Computed values

Within MACE-MPA-0 (machine-learned potential), rhombohedral strontium niobium carbide SrNb3C6 (space group R3m) is found to have a ΔEf of 0.1 eV atom⁻¹.

rhombohedral Al2Ga5SbAs6 (space group R3m) (8 GPa) was studied in r²SCAN, where its calculated smallest direct gap equals 0.638 eV.

monoclinic In3NP2 (space group Pm) ((001)-plane biaxial strain: -2.4%) was studied in r²SCAN, where its strain energy per atom equals 13.88 meV per atom and its average in-plane normal stress (+ tensile, − compressive) equals -4.274 GPa.

Within GW (G0W0 from LDA), trigonal ZrMgCSe (space group P3m1) is found to have a calculated bandgap of 1.4 eV.

rhombohedral zirconium ruthenium nitride ZrRuN2 (space group R-3m) was studied in PET-OMat-S (machine-learned potential), where its ΔEf equals -0.8 eV atom⁻¹.

orthorhombic silver lithium tantalum oxide AgLiTa2O6 (space group Cmmm) was studied in MACE-MPA-0+D3(BJ) (machine-learned potential), where its minimum optical phonon frequency ω_min at the Γ point (imaginary modes negative) equals -211.6 cm⁻¹.

Cu2Cd2N (space group P4/mmm) was studied in GGA-PBE, where its electronic DOS in a window of about ±0.4 eV centered on the Fermi energy equals 0.352 states/eV per atom.

Within r²SCAN, YScAlN3 (space group Cm) (+1% uniaxial strain along [010]) is found to have a maximum first-shell bond length around aluminum of 2.205 Å and a mean ε_trans of -0.285 %.

Within LDA, β-Cr2N (space group P-31m) is found to have a volume per atom of 9 Å³ per atom. When Cr2N (P-31m) is measured, the volume is 9.97 Å³/atom (diffraction).

Within PBE0@PBE, GeSiO4 (space group Cmmm) (-0.75% uniaxial strain along [100]) is found to have a calculated bandgap of 5.8 eV.

trigonal tantalum niobium germanide TaNbGe (space group P3m1) was studied in GGA-PBE, where its volume per atom equals 18 Å³ per atom.

Bi3SbSe3Te3 (space group Cm) (+1% biaxial strain in the (001) plane) was studied in r²SCAN, where its strain energy per atom equals 0.807 meV per atom and its average in-plane normal stress (+ tensile, − compressive) equals 0.413 GPa.

monoclinic indium gallium aluminum oxide In2GaAlO6 (space group Cm) was studied in PBE+D3(BJ) (remark: doubtful), where its reciprocal of the direction-averaged inverse hole effective mass equals 3.731 m_0.

Within LDA, hcp Ni (space group P63/mmc) (remark: doubtful) is found to have a mean Fermi speed of 2.082 10⁵ m/s.

orthorhombic Zr2HfSiO8 (space group Pmm2) was studied in GGA-PBE, where its reciprocal of the direction-averaged inverse hole effective mass equals 1.441 m_0.

trigonal ZrSSe (space group P3m1) (in the SnSSe lattice) was studied in PBE0@PBE, where its calculated bandgap equals 2.2 eV. In experiments on ZrSSe (P-3m1), the band gap is 1.46 eV (single crystal, n-type, approximate).

orthorhombic Hf-Zr-Ni compound HfZr2Ni3 (space group Amm2) was studied in BLYP (remark: doubtful: it includes the strain energy of another functional's geometry), where its ΔEf equals -0.5 eV atom⁻¹.

Within GGA-PBEsol, ScAlGaN3 (space group P3m1) is found to have a bulk modulus of 231 GPa.

rhombohedral copper bismuth fluoride CuBiF4 (space group R-3m) was studied in PBE+D3(BJ), where its conduction-band effective mass equals 0.97 m_0.

rhombohedral NbKO3 (space group R3m) ((0001)-plane biaxial strain: +2%) was studied in GGA-PBE (remark: doubtful), where its reciprocal of the direction-averaged inverse hole effective mass equals 1.774 m_0.

Within HSE06@PBE, rhombohedral cesium indium niobium bromide Cs4InNbBr12 (space group R-3m) is found to have a calculated bandgap of 2.0 eV.

trigonal lithium barium gallium fluoride LiBaGaF6 (space group P-31c) was studied in GGA-PBE, where its cell parameter a equals 5.326 Å, its unit-cell edge length c equals 11.18 Å, its ρ_calc equals 3.965 g/cm³ and its mean nearest-neighbour distance equals 2.026 Å.

Within AM05, trigonal rubidium platinum carbide Rb2PtC2 (space group P-3m1) is found to have a minimum optical phonon frequency ω_min at the Γ point (imaginary modes negative) of 34.95 cm⁻¹.

Within GGA-PBEsol, tetragonal ruthenium cobalt silicide RuCoSi2 (space group P4/mmm) ((001)-plane biaxial strain: +3%) (remark: doubtful) is found to have a strain energy per atom of 30.05 meV per atom.